Benchmark for SrBr2·6H2O (P321)

Density. Calculations give 2.52 g/cm³ with r2SCAN+rVV10. Measurements give 2.35 g/cm³ (hexagonal) and 2.386 g/cm³ (hexagonal, 298 K).

Formation energy. Calculations give -1.285 eV/atom with r2SCAN+rVV10. Experiment gives -2528 kJ/mol for SrBr2(H2O)6, or -1.248 eV/atom (formation enthalpy, 298.15 K).

Volume. Calculations give 11.14 Å³/atom with r2SCAN+rVV10. Experiment gives 11.54 Å³/atom (291 K, diffraction).